DFT results

| compound | symmetry | system | functional | remark | result | experiment |
|---|---|---|---|---|---|---|
| Ge2 Pb4 S1 Se4 Te1 | Amm2 | - | RPBE | - | effective mass of electrons 1.13 m_e | - |
| S3 Se1 W2 | - | isolated sheet, -1% in-plane biaxial strain | HSE06 | doubtful | E$_{vac}$ − E$_{CBM}$ 3.72 eV | - |
| As3 Ga5 Sb2 | Imm2 | - | PBE+D4 | doubtful: it includes the strain energy of another functional's geometry | formation energy -0.18 eV atom⁻¹ | - |
| Fe1 Ni1 Pd1 Pt1 | R3m | - | PET-OMat-S (machine-learned potential) | without LO-TO splitting | highest phonon wavenumber at q = 0 (without LO–TO splitting) 275 cm-1 | - |
| S2 Se4 Sn2 Ti1 | P3m1 | [11$\bar{2}$0] axis strained uniaxially by -2% | PBE+D3(BJ) | - | cell length a 3.668 Å; lattice parameter c 17.83 Å; calculated density 5.384 g/cm^3; mean nearest-neighbor separation 2.606 Å; shortest S nearest-neighbour distance 2.569 Å; d$_{max}$ from S to its first coordination shell 2.595 Å | - |
| O14 P4 Sr1 V2 | P$\bar{1}$ | [010] axis strained uniaxially by -0.75% | PBEsol | - | cell length a 4.814 Å; lattice parameter b 7.068 Å; lattice parameter c 7.870 Å; calculated density 3.473 g/cm^3; mean nearest-neighbor separation 1.614 Å; shortest V nearest-neighbour distance 1.931 Å | - |
| Ag1 Cl1 | F$\bar{4}$3m | - | SevenNet-0 (machine-learned potential) | - | K$_{0}$ 35 GPa | Ag1 Cl1 (Fm-3m): bulk modulus = 44.1 GPa |
| Pd1 Si2 Ti1 | P2$_{1}$/m | -0.8% biaxial strain parallel to (100) | PBE | - | d$_{max}$ from Ti to its first coordination shell 2.759 Å; strain along the (100) plane normal 0.889 % | - |
| I1 Lu1 P1 Tl1 | R3m | - | PBE+D3(BJ) | - | elastic constant C$_{13}$ 11.09 GPa; elastic constant C$_{33}$ 29.52 GPa; elastic constant C$_{44}$ 9.01 GPa; Poisson's ratio (Hill) 0.249 | - |
| Ge1 N2 Zn1 | R3m | - | PBEsol | without LO-TO splitting | highest phonon wavenumber at q = 0 (without LO–TO splitting) 769 cm-1 | Ge1 N2 Zn1 (Pna21): highest zone-centre phonon = 785.9 cm⁻¹ (single crystal, polarized micro-Raman) |
| Cu2 Fe1 Si1 Te4 | Fmm2 | +1.6% biaxial strain parallel to (001) | PBE+U | - | net magnetic moment μ 0.00 μ_B/atom | - |
| Al2 As3 Bi2 Ga3 | R3m | - | WC | doubtful: it includes the strain energy of another functional's geometry | formation energy -0.11 eV atom⁻¹ | - |